VB (I41/amd) by rSCAN => mean atomic volume 9 Å³ per atom; vs experiment: VB (Cmcm): volume = 9.16 Å³/atom (295 K, diffraction)
RbNaLi2Se2 (P4mm) by PET-OMat-S (machine-learned potential) => mean atomic volume 25 Å³ per atom
Mg2PbSiPAs3 (P1) by PET-OMAD-S (machine-learned potential) => mean atomic volume 25 Å³ per atom
SrCa3Ag6Ga2 (R3m) by r²SCAN+SOC => mean atomic volume 22 Å³ per atom